When Ti3Pt2NiGe3 (I-4m2) (+1.2% biaxial strain in the (001) plane) is calculated with DFT (PBE), the volume is 17 Å³ per atom. We ran EAM (force field) on PtCu5Al2 (R-3m) and found that its volume is 13 Å³ per atom. When SnCdO2 (Imma) is calculated with PBE+D3(BJ), the volume is 17 Å³ per atom. We ran DFT (PBEsol) on GeSb2Se2Te2 (Imm2) and found that its volume is 29 Å³ per atom. When K2ZrWS6 (P4/mmm) is calculated with DFT (PBEsol), the volume is 23 Å³ per atom. When 4H-Si is calculated with DFT (LDA), the volume is 20 Å³ per atom. Measurements on Si (Fd-3m) find a volume of 20.02 Å³/atom (298 K, diffraction). We ran DFT (PBEsol) on Mn4LiNaS8 (F-43m) ((110) plane strained biaxially by +0.5%) and found that its volume is 17 Å³ per atom. When TiZrSn2O6 (P4mm) is calculated with DFT (PBEsol), the volume is 13 Å³ per atom. We ran DFT (PBE) on ZnHgSTe (R3m) and found that its volume is 28 Å³ per atom. We ran DFT (r2SCAN) on hcp Hf (P6_3/mmc) and found that its volume is 22 Å³ per atom. In experiments on it, the volume is 22.35 Å³/atom (diffraction). We ran optB88-vdW on As (Imma) (at p = 2 GPa) and found that its volume is 23 Å³ per atom. When As (R-3m) at ambient pressure is measured, the volume is 21.30 Å³/atom (4 K, diffraction). We ran DFT (PBEsol) on BaPbTi2O6 (R3m) and found that its volume is 12 Å³ per atom. When Fe2Mn2N (Pmma) (+1.5% axial strain in the [010] direction) is calculated with DFT (PBEsol) (remark: doubtful), the volume is 10 Å³ per atom. We ran SevenNet-l3i5 (machine-learned potential) on Nb2TaSrO6 (Amm2) and found that its volume is 13 Å³ per atom. We ran DFT (r2SCAN) on Hg2SbI (P-6m2) (at p = 0.5 GPa) and found that its volume is 30 Å³ per atom. When Ni4Ba5NO13 (Pm) is calculated with PBE+U, the volume is 15 Å³ per atom. When AlSc5N6 (C2/m) ((001) plane strained biaxially by +2%) is calculated with DFT (PBE), the volume is 11 Å³ per atom. When zinc-blende HgSe (F-43m) (+4.5% biaxial strain in the (001) plane) is calculated with vdW-DF-cx, the volume is 30 Å³ per atom. Experiment gives unstrained HgSe (F-43m) a volume of 28.07 Å³/atom (diffraction). When M'-TaYO4 (P2/c) ((010) plane strained biaxially by +1.2%) is calculated with PET-OMAD-S (machine-learned potential), the volume is 12 Å³ per atom. In the lab, unstrained TaYO4 (P2/c) shows a volume of 12.25 Å³/atom (diffraction). When Zr2Ta (P3m1) is calculated with EAM (force field), the volume is 21 Å³ per atom. When GaInLa (P-6m2) ((10-10) plane strained biaxially by -1.5%) is calculated with PET-OMat-S (machine-learned potential), the volume is 26 Å³ per atom. When Fe2CoO4 (Fd-3m) ((001) plane strained biaxially by -2%) is calculated with PET-OMat-S (machine-learned potential), the volume is 11 Å³ per atom. We ran DFT (PBEsol) on LiHS (Ama2) and found that its volume is 15 Å³ per atom. When it is measured, the volume is 15.90 Å³/atom (diffraction). When SnGe3 (P3m1) (+1% axial strain in the [0001] direction) is calculated with MACE-MPA-0 (machine-learned potential), the volume is 26 Å³ per atom.